crystal & space group & case & theory & remark & theoretical band gap [eV] & measured \\
\hline
In4Te2SeS & Pm, #6 & - & PBE0+D4 & - & 1.60 & - \\
Ta2O5 (tantalum oxide) & Cmmm, #65 & - & PBE0@PBE & - & 4.60 & Ta2O5 (phase not stated): band gap 4.2 eV (300 K) \\
Mg8SnSi2Ge & I4/mmm, #139 & - & DFT-PBE & doubtful: the gap is so narrow that the bands may be crossed or inverted & 0.02 & - \\
Rb-Sn compound RbSn3 & P6_3/mmc, #194 & - & vdW-DF-cx & - & 0.00 & - \\
In2SeS & R3m & - & HSE06@PBE & - & 0.97 & - \\
PdNiGe2 (palladium nickel germanide) & Pmc2_1, #26 & (010) facet, t_film = 6.0 Å & DFT-PBE & - & 0.00 & - \\
alpha-quartz SiO2 & P3_121, #152 & - & HSE06+D3(BJ) & - & 7.69 & band gap 9.0 eV (quartz, approximate) \\
CdMg5Se6 (cadmium magnesium selenide) & P3m1, #156 & - & HSE03 & - & 2.75 & - \\
zinc-blende GaAs & F-43m, #216 & (110) facet, t_film = 8.2 Å & HSE06@PBE & - & 1.71 & bulk GaAs (zincblende, F-43m): band gap 1.42 eV (300 K, spectroscopic ellipsometry) \\
Zr2Nb3C2N3 & Cm, #8 & - & DFT (LDA) & - & 0.00 & - \\
Pb2ZrSnO6 (lead zirconium tin oxide) & Pmm2, #25 & - & HSE06@PBE & - & 3.41 & - \\
BiSbSeTe2 & R3m, #160 & nanosheet, N = 2 layers & HSE06@PBE & - & 0.76 & - \\
InGa2As3 (indium gallium arsenide) & Imm2, #44 & - & PBE0@PBE & - & 1.60 & - \\
wurtzite GaN & P63mc & (10-10) surface, 8.4 Å film & DFT (r2SCAN) & - & 1.83 & bulk GaN (wurtzite, P63mc): band gap 3.4 eV (optical) \\
wurtzite CdS & P63mc & (10-10) surface, 3.6 Å film & DFT (LDA) & - & 1.87 & bulk CdS (greenockite, P63mc): band gap 2.4 eV \\
TiO2 (titanium oxide) & - & (100)-oriented film, about 12 Å thick, with selenium in place of the outermost oxygen & DFT-PBEsol & - & 1.16 & - \\
hcp Sc & - & (0001) facet, t_film = 20.3 Å & DFT-PBE & - & 0.00 & bulk Sc (P63/mmc): band gap 0 eV (a metal, no gap) \\
Ga2AlP3 (gallium aluminum phosphide) & Imm2, #44 & (100) facet, t_film = 5.8 Å & HSE06@PBE & - & 1.09 & - \\
rock-salt ZrN & Fm-3m, #225 & (110) facet, t_film = 11.4 Å & PW91 & - & 0.00 & bulk ZrN (NaCl type, Fm-3m): band gap 0 eV (a metal, no gap) \\
α-PtO2 & P-3m1 & sheet, 4 layers & DFT (LDA) & - & 1.32 & PtO2 (P-3m1): band gap 1.3 eV (film, optical) \\
Ga2AlAsSb2 & P3m1, #156 & (11-20) facet, t_film = 4.2 Å & DFT (LDA) & - & 1.32 & - \\
Sr2NI & R-3m, #166 & (11-20) facet, t_film = 5.9 Å & PBEsol+D3(BJ) & - & 0.47 & - \\
ordered Sn0.75Ge0.25O & - & nanosheet & DFT (r2SCAN) & doubtful: it relaxed to a cell whose proportions differ from the given one's by over 8% & 2.66 & - \\
ZnO & - & (10-10) film, about 14 Å thick, with Cd for the outermost Zn & HSE06@PBE & - & 2.02 & - \\